Calculated properties

- SnSi3 [P-3m1], (10-10) surface, 14.0 Å film, hydrogen-capped: HSE03 (remark: doubtful: the step to a band edge, which was taken from another method's bands, may not hold here) VBM depth below vacuum 4.42 eV
- cadmium selenide (CdSe), (10-10)-oriented film, thickness t ≈ 8 Å: rVV10 VBM depth below vacuum 5.78 eV
- ordered CsCl0.2Br0.8(100) surface [I4/m], thickness t = 11.3 Å: DFT (PBE) VBM depth below vacuum 5.17 eV
- Cs3HF2(001) surface [Immm], thickness t = 6.4 Å: DFT-LDA VBM depth below vacuum 3.40 eV
- Sc2O3 [P-3m1], (0001) surface, 16.7 Å film: DFT (PBEsol) VBM depth below vacuum 6.93 eV
- ZrMoTeO8 [P3m1], nanosheet, 2 layers thick: DFT (PBE) (remark: doubtful) VBM depth below vacuum 9.12 eV
- ordered Cd0.6Hg0.4Se(100) surface [I-4m2], thickness t = 8.7 Å: DFT (PBEsol) VBM depth below vacuum 5.51 eV
- Sn3PbSe4, nanosheet: DFT (PBE) (remark: doubtful) VBM depth below vacuum 4.26 eV
- ordered Mg0.5Zn0.5O(11-20) surface [P3m1], thickness t = 6.5 Å: DFT (PBEsol) VBM depth below vacuum 5.81 eV
- 3R-tungsten disulfide [R3m], nanosheet, 3 layers thick: PBE+D3(BJ) (remark: doubtful) VBM depth below vacuum 5.02 eV; vs measured: WS2 (R3m): ionisation energy = 5.74 eV (film, 1 layer)
- Sb2Se3 [Pnma], sheet, 1 layer: r2SCAN+rVV10 VBM depth below vacuum 5.36 eV; vs measured: Sb2Se3 (orthorhombic, Pbnm setting, Pnma): ionisation energy = 5.13 eV ((100) face, XPS valence band edge and secondary electron cut-off)
- ordered Sn0.25Si0.25Ge0.5(11-20) surface [R3m], 4.1 Å slab, dangling bonds saturated with H: PBE+D3 VBM depth below vacuum 4.97 eV
- MoSTe [P-3m1], sheet, 2 layers: r2SCAN meta-GGA VBM depth below vacuum 6.08 eV
- stannous sulfate (SnSO4) [Pnma], nanosheet, 1-layer: HSE06@PBE VBM depth below vacuum 8.98 eV
- hafnium oxide (HfO2), (101)-oriented film, thickness t ≈ 9 Å: PW91 VBM depth below vacuum 6.80 eV
- LiAlH4 [P-43m], (110) surface, 8.5 Å film: r2SCAN meta-GGA VBM depth below vacuum 6.96 eV
- wurtzite boron phosphide(11-20) surface [P63mc], thickness t = 7.9 Å: HSEsol VBM depth below vacuum 6.16 eV
- B3 aluminum antimonide(110) surface, thickness t = 19.8 Å: r2SCAN meta-GGA VBM depth below vacuum 5.06 eV; vs measured: ionisation energy = 5.22 eV ((110) face)
- orthorhombic MgSiN2 [Pna21], (100) surface, 10.6 Å film: DFT (PBE) VBM depth below vacuum 4.77 eV
- wurtzite AlN [P63mc], (10-10) surface, 10.8 Å film: DFT-LDA VBM depth below vacuum 5.87 eV; vs measured: AlN (P63mc): ionisation energy = 9.5 eV (air-exposed epitaxial film, unchanged after sputter and anneal, synchrotron ARUPS)
- Cd4HgTe5 [I-4], (100) surface, 20.5 Å film: r2SCAN+D4 VBM depth below vacuum 5.31 eV
- ordered MoSe1.5Te0.5 [Pmc21], nanosheet, 1-layer: DFT (PBE) (remark: doubtful) VBM depth below vacuum 4.92 eV
- WSeTe [P63mc], nanosheet, 2 layers thick: r2SCAN+rVV10 (remark: doubtful) VBM depth below vacuum 4.11 eV
- ordered GaP0.5As0.5(100) surface [C2/m], thickness t = 13.1 Å: PBEsol+D3+SOC VBM depth below vacuum 4.51 eV
- Ge2N2O(010) surface [Cmc21], thickness t = 8.8 Å: HSE06@PBE VBM depth below vacuum 7.47 eV
- NaCl, (001) film, about 14 Å thick: DFT-LDA VBM depth below vacuum 6.55 eV
- cubic calcium fluoride(111) surface, thickness t = 15.7 Å: r2SCAN meta-GGA VBM depth below vacuum 8.51 eV; vs measured: CaF2 (Fm-3m): ionisation energy = 11.96 eV (printed as work function, counted from valence band top)
- ordered Ge0.5Si0.5O2(100) surface [Cmmm], thickness t = 12.3 Å: DFT (PBE) VBM depth below vacuum 8.03 eV
- ordered Sb2Se1.5Te1.5 [C2/m], nanosheet, 1-layer: PBE+D3 VBM depth below vacuum 4.91 eV
- wurtzite gallium antimonide(11-20) surface, thickness t = 4.3 Å: revPBE+D3(BJ) VBM depth below vacuum 5.00 eV; vs measured: GaSb (F-43m): ionisation energy = 4.76 eV
- Ga3AlN3P(010) surface [Cm], thickness t = 8.3 Å: HSE06 hybrid DFT VBM depth below vacuum 5.66 eV
- ordered Hf0.5Zr0.5O2(010) surface [Pc], thickness t = 15.1 Å: DFT (PBEsol) VBM depth below vacuum 7.10 eV